We ran DFT (PBEsol) on Mg3Y2In3 [No. 187] and found that its V/N is 26.3 Å³/atom.

When cobalt ferrite [No. 227] (at p = 20 GPa) is calculated with DFT (PBEsol), the V/N is 8.7 Å³/atom.

When potassium aluminium molybdate [No. 164] is calculated with DFT (PBE), the V/N is 16.6 Å³/atom.

When ZnGeN2 [P3m1] is calculated with MACE-MPA-0 (machine-learned potential), the V/N is 12.1 Å³/atom. Experimentally, ZnGeN2 (Pna21) has a volume of 11.40 Å³/atom (diffraction).

We ran CHGNet 0.3.0 (machine-learned potential) on tetragonal barium dicarbide [No. 139] and found that its V/N is 23.7 Å³/atom.

We ran rev-vdW-DF2 on Ba2YNbO6 [Fm-3m] (+2% biaxial strain in the (111) plane) and found that its V/N is 15.8 Å³/atom. Experiment gives unstrained Ba2YNbO6 (Fm-3m) a volume of 14.99 Å³/atom (diffraction).

We ran DFT (PBEsol) on Na6SiS [P-6m2] and found that its V/N is 25.0 Å³/atom.

When rock-salt sodium hydride (biaxially strained by -2.25% in the (001) plane) is calculated with DFT (PBE), the V/N is 13.2 Å³/atom. Experimentally, unstrained NaH (Fm-3m) has a volume of 14.53 Å³/atom (diffraction).

When MoReS2Te2 [No. 44] (biaxially strained by +1.2% in the (001) plane) is calculated with PET-OMAD-S (machine-learned potential), the V/N is 21.6 Å³/atom.

We ran PET-OMAD-S (machine-learned potential) on SrCa2F6 [I4/mmm] (-1.5% uniaxial strain along [100]) and found that its V/N is 14.0 Å³/atom.

When simple cubic elemental bismuth (at p = 2 GPa) is calculated with DFT (PBE), the V/N is 33.8 Å³/atom. As measured, Bi (R-3m) at ambient pressure has a volume of 35.38 Å³/atom (diffraction).

When PbSnP2 [No. 160] is calculated with PBE+D3(BJ), the V/N is 30.5 Å³/atom.

We ran DFT (PBE) on LiNd2AgBi4 [No. 115] and found that its V/N is 28.0 Å³/atom.

We ran PET-OMat-S (machine-learned potential) on Cs2SiP2 [No. 72] (-0.5% axial strain in the [010] direction) and found that its V/N is 34.4 Å³/atom. When unstrained Cs2SiP2 (Ibam) is measured, the volume is 32.66 Å³/atom (diffraction).

We ran PW91 on LaPb2 [P6/mmm] and found that its V/N is 32.2 Å³/atom.

When Li2MnAlF7 [No. 74] is calculated with PBE+U, the V/N is 12.1 Å³/atom.

We ran DFT (PBEsol) on CoPd3 [No. 123] (at p = 16 GPa) and found that its V/N is 12.8 Å³/atom.

When Sc2AlN3 [No. 164] (P3m1 configuration, 33% heteroatomic pairs) is calculated with r2SCAN meta-GGA, the V/N is 10.3 Å³/atom.

When BST 50/50 [No. 225] (biaxially strained by -4.5% in the (001) plane) is calculated with PET-OMAD-S (machine-learned potential), the V/N is 11.5 Å³/atom.

When SnC [I-4m2] is calculated with r2SCAN meta-GGA, the V/N is 16.8 Å³/atom.

When BaAl2B2O7 [No. 155] (biaxially strained by +3% in the (0001) plane) is calculated with DFT (PBEsol), the V/N is 15.3 Å³/atom.

When cubic KSF is calculated with DFT-LDA, the V/N is 12.8 Å³/atom. As measured, it has a volume of 14.99 Å³/atom (diffraction).

When titanium(IV) oxide(B) [No. 12] is calculated with DFT-LDA, the V/N is 11.5 Å³/atom. Experimentally, TiO2 (P42/mnm) has a volume of 10.41 Å³/atom (diffraction).

We ran PET-OMat-S+D3(BJ) (machine-learned potential) on Al2Ge4O11 [No. 2] (-0.5% axial strain in the [010] direction) and found that its V/N is 13.9 Å³/atom.

When Sc3InGa2N6 [No. 8] (biaxially strained by +0.75% in the (001) plane) is calculated with DFT (PBEsol), the V/N is 10.9 Å³/atom.

We ran DFT (PBEsol) on ordered Cd0.5Zn0.5S [No. 160] and found that its V/N is 21.9 Å³/atom.

When EuPd2Sn2 [No. 129] (biaxially strained by -0.75% in the (100) plane) is calculated with DFT (PBEsol), the V/N is 21.9 Å³/atom.

We ran DFT (PBE) on antiperovskite Co3SnC [Pm-3m] and found that its V/N is 11.3 Å³/atom.

When CdZn5STe5 [No. 156] is calculated with Stillinger-Weber (force field), the V/N is 27.6 Å³/atom.

When LiMn2O3 [No. 15] (biaxially strained by +2% in the (100) plane) is calculated with DFT (PBEsol) (remark: not the ground state), the V/N is 9.4 Å³/atom.

When Ge2SiN4 [No. 122] is calculated with MACE-MPA-0 (machine-learned potential), the V/N is 11.1 Å³/atom.

We ran MACE-MPA-0 (machine-learned potential) on TiSiC2 [No. 156] (biaxially strained by +0.8% in the (11-20) plane) and found that its V/N is 11.8 Å³/atom.